Calculations on Hf3Ni2Si3Ge (Cm, monoclinic) with PBEsol yield an electronic density of states near the Fermi level (within about 0.4 eV) of 0.359 states/eV per atom and a ΔH_mix relative to Hf3Ni2Si4 (C2/m) and Hf3Ni2Ge4 (C2/m) of -3.990 meV/atom. Calculations on InAl2P2As (P63mc, hexagonal) with HSE06 yield a calculated minimum vertical band gap of 1.793 eV and a hole effective mass (harmonic mean over directions) of 0.319 m0. With PBEsol, we obtain for W3IrPtAl3 (P3, trigonal) an electronic density of states near the Fermi level (within about 0.4 eV) of 0.710 states/eV per atom. Calculations on Bi(Se) (next to 3 Pt) in Sn4PtS8Se2 (P3m1, trigonal) (1 in 6) with r2SCAN+D3(BJ) yield a substitutional energy of 1.00 eV. Calculations on Pt(Ni) (site 1 of 3) in Zr8Ni3Au (C222, orthorhombic) (1 in 9) with r2SCAN yield an electronic density of states near the Fermi level (within about 0.4 eV) of 1.102 states/eV per atom. With HSE06, we obtain for the Zn5SSe2Te2 (010) surface (Cm, monoclinic) (8.2 Å film) an electron affinity (EA) of 3.27 eV. Calculations on neutral Y(Ge) (site 1 of 2) in Y8Ge5Te (I-4, tetragonal) (28-atom cell) with r2SCAN+SOC yield an electronic density of states near the Fermi level (within about 0.4 eV) of 0.750 states/eV per atom. With PBEsol, we obtain for CuPbF6 (P-1) an a of 5.362 angstrom, a unit cell dimension b of 5.371 angstrom and a cell parameter along the c axis of 5.601 angstrom. With HSE06, we obtain for the Ca2Ni2Zn (100) surface (Immm, orthorhombic) (6.1 Å film) (remark: doubtful) a work function of 3.24 eV. Calculations on the BeCd2SeTe2 (100) surface (I-4m2, tetragonal) (4.2 Å film) with HSE06 yield an electron affinity (EA) of 3.15 eV. Calculations on the Ba2PtNi (11-20) surface (R3m, rhombohedral) (4.3 Å film) with r2SCAN (remark: doubtful) yield a work function of 2.53 eV. Calculations on a (010) film of MgZrNi2 (about 10 Å thick (on the ordered crystal's own axes), with In for the outermost Mg) with PBEsol yield an electronic density of states near the Fermi level (within about 0.2 eV) of 0.789 states/eV per atom. Calculations on Ag6Al (R-3, rhombohedral) with EAM (force field) yield a C44 of 25.91 GPa, a Poisson's ratio from the Hill-averaged bulk and shear moduli of 0.363, a longitudinal sound velocity vl (polycrystalline) of 3.839 km s⁻¹, a polycrystalline transverse sound velocity of 1.782 km s⁻¹ and an elastic Debye temperature θD of 232.6 K. With HSE06, we obtain for the (11-20) surface of Y3Sb2Se (P-3m1) (8.5 Å film) an electronic density of states near the Fermi level (within about 0.2 eV) of 0.364 states/eV per atom. Calculations on CdPo (F-43m, cubic) with HSE06 yield a calculated minimum vertical band gap of 0.212 eV. Calculations on a two-dimensional crystal of HfSSe (C2/c, monoclinic) (1 layer) with rMS-RPBEl yield a hole effective mass (harmonic mean over directions) of 0.230 m0. Calculations on the ZrSnO4 (100) surface (I-4m2, tetragonal) (7.9 Å film) with HISS+SOC yield a calculated energy gap of 5.23 eV. Calculations on a sheet of InGa2Te3 (C2/m) (2 layers) with vdW-DF-cx yield an electron affinity (EA) of 3.59 eV. With optB88-vdW, we obtain for Au3Ag2Zn2 (C2/m, monoclinic) a calculated energy gap of 0.00 eV. Calculations on W2Pt4Ni3 (C2/m, monoclinic) with PBEsol yield an incompressibility of 294 GPa. With HSE06, we obtain for a neutral O vacancy (site 1 of 4) in LaNbO4 (P21) (24-atom cell) a calculated largest Eg near the Fermi energy of 3.324 eV and a calculated occupied-unoccupied gap of 0.908 eV. Measurements on undoped LaNbO4 (monoclinic fergusonite, C2/c) find a band gap of 4.35 eV (powder, UV-vis diffuse reflectance). Calculations on the (11-20) surface of TaNb2C2 (R-3m) (9.4 Å film) with vdW-DF3-opt1 yield an electronic density of states near the Fermi level (within about 0.2 eV) of 0.622 states/eV per atom. With BEEF-vdW, we obtain for Si(Ge) in Ca3Ru4Ge4 (I-43m, cubic) (1 in 12) an electronic density of states near the Fermi level (within about 0.4 eV) of 0.525 states/eV per atom. With LDA, we obtain for CaIrB (C2/m, monoclinic) an electronic density of states near the Fermi level (within about 0.4 eV) of 0.292 states/eV per atom. With PBEsol+DMFT, we obtain for Ta(Al) in NiAl2O4 (I41/amd, tetragonal) (1 in 8) a largest local d moment surviving at long times in the paramagnet of 1.917 Bohr magnetons and a largest instantaneous d-shell magnetic moment of 1.944 Bohr magnetons. Calculations on neutral V(Na) (site 1 of 3) in Na2MnSiSe4 (P-4, tetragonal) (32-atom cell) with optB86b-vdW yield a net spin magnetic moment per cell of 0.999 Bohr magnetons and a maximum spin magnetic moment on a single atom of 4.203 Bohr magnetons. Calculations on the LaSnSe (100) surface (I4/mmm, tetragonal) (4.2 Å film) with PBEsol yield a work function of 4.56 eV. With HSE06, we obtain for Se(P) (site 1 of 4) in Ga5AlP6 (Pmm2, orthorhombic) (1 in 12) a calculated largest Eg near the Fermi energy of 1.972 eV and a calculated occupied-unoccupied gap of 0.000 eV. Calculations on Bi(S) (site 4 of 4) in wurtzite-kesterite Ag2ZnSiS4 (1 in 16) with HSE06 yield an a of 6.433 angstrom, a unit cell dimension b of 6.735 angstrom, a cell parameter along the c axis of 10.26 angstrom, a mean dopant–neighbour distance over the 4 closest atoms of 2.753 angstrom and a lattice volume change on a per-atom basis of 3.049 %. With rVV10, we obtain for a two-dimensional crystal of HfSeHBr (R3m, rhombohedral) (2 layers) a cleaving energy of 0.47 J/m^2. With HSE06, we obtain for a neutral Na vacancy in CsNaPb2Br6 (R3) (40-atom cell) a calculated largest Eg near the Fermi energy of 2.891 eV and a calculated occupied-unoccupied gap of 0.000 eV. With r2SCAN, we obtain for Y(Mg) in wurtzite MgTe (1 in 24) an a of 4.603 angstrom, a cell parameter along the c axis of 7.461 angstrom, a mean dopant–neighbour distance over the 4 closest atoms of 2.991 angstrom and a lattice volume change on a per-atom basis of 1.230 %.